Simulation summary

## tetragonal Zn6S2Se3Te (P-4m2)
HISS results
calculated widest gap in the density of states around EF: 2.518 eV
calculated energy separation between the highest filled and lowest empty states: 2.518 eV

## monoclinic RbZnInAs2 (C2/m), Cd_Zn, 1-in-6 replacement
r2SCAN+D4 results
calculated widest gap in the density of states around EF: 0.747 eV
calculated energy separation between the highest filled and lowest empty states: 0.747 eV

## geikielite (MgTiO3) (R-3), Gd substituting for Ti, 1 in 8
DFT (PBEsol) results
calculated widest gap in the density of states around EF: 3.203 eV
calculated energy separation between the highest filled and lowest empty states: 0.000 eV
observed: undoped MgTiO3 (geikielite, R-3): band gap = 3.7 eV

## wolframite-type NiMoO4 (P2/c), Si_Mo, 1-in-4 replacement
HSE06 hybrid DFT results
remark: not the ground state
calculated widest gap in the density of states around EF: 1.106 eV
calculated energy separation between the highest filled and lowest empty states: 0.772 eV
net spin magnetic moment per cell: 6 Bohr magnetons
maximum spin magnetic moment on a single atom: 1.698 Bohr magnetons
observed: undoped NiMoO4 (P2/c): band gap = 1.7 eV (polycrystal, 295 K, optical reflectance edge)

## orthorhombic K7TaAs4 (Pmn2_1), neutral Va_K (9-fold site), 24-atom supercell
BEEF-vdW results
calculated widest gap in the density of states around EF: 1.021 eV
calculated energy separation between the highest filled and lowest empty states: 0.000 eV
observed: undoped K7TaAs4 (Pmn21): band gap = 1.8 eV

## rhombohedral Cd6S4SeTe (R3)
GW (G0W0@PBEsol) results
calculated widest gap in the density of states around EF: 1.428 eV
calculated energy separation between the highest filled and lowest empty states: 1.428 eV

## KLaGeSe4 (P21)
r2SCANh results
calculated widest gap in the density of states around EF: 2.725 eV
calculated energy separation between the highest filled and lowest empty states: 2.725 eV

## rhombohedral Bi2FeAlO6 (R-3)
PBE0 results
remark: not the ground state
calculated widest gap in the density of states around EF: 3.369 eV
calculated energy separation between the highest filled and lowest empty states: 3.369 eV
maximum spin magnetic moment on a single atom: 4.216 Bohr magnetons

## double perovskite Bi2MnNiO6 (P2_1/c)
PBE0-1/3 results
calculated widest gap in the density of states around EF: 3.545 eV
calculated energy separation between the highest filled and lowest empty states: 3.545 eV
maximum spin magnetic moment on a single atom: 2.850 Bohr magnetons

## cubic Mg2ZrO4 (Fd-3m), neutral Mg_Zr, 28-atom supercell
HSE06 hybrid DFT results
calculated widest gap in the density of states around EF: 4.442 eV
calculated energy separation between the highest filled and lowest empty states: 0.872 eV
net spin magnetic moment per cell: 2 Bohr magnetons
maximum spin magnetic moment on a single atom: 0.444 Bohr magnetons

## Sn12GeSiO16 (P3m1), neutral O vacancy (site 6 of 8), 30-atom cell
HISS results
calculated widest gap in the density of states around EF: 1.453 eV
calculated energy separation between the highest filled and lowest empty states: 1.453 eV

## rhombohedral MgCd5Se6 (R3), Te_Se (site 2 of 4), 1-in-12 replacement
HSE06 hybrid DFT results
calculated widest gap in the density of states around EF: 1.753 eV
calculated energy separation between the highest filled and lowest empty states: 1.753 eV

## trigonal InGa4Al3N8 (P3m1)
PBEsol+D3 results
calculated widest gap in the density of states around EF: 1.186 eV
calculated energy separation between the highest filled and lowest empty states: 1.186 eV

## 6H-Ba4Ta2O9 (P6_3/m), Bi_Ba (site 3 of 3), 1-in-8 replacement
DD-RSH-CAM results
remark: doubtful
calculated widest gap in the density of states around EF: 2.584 eV

## tetragonal Pb7SeTe6 (I4/mmm), neutral Va_Te (site 3 of 3), 28-atom supercell
M05 results
calculated widest gap in the density of states around EF: 1.339 eV
calculated energy separation between the highest filled and lowest empty states: 1.339 eV

## rhombohedral KTlO2 (R-3m), H_O, 1-in-26 replacement
HSE06 hybrid DFT results
calculated widest gap in the density of states around EF: 2.209 eV
calculated energy separation between the highest filled and lowest empty states: 0.000 eV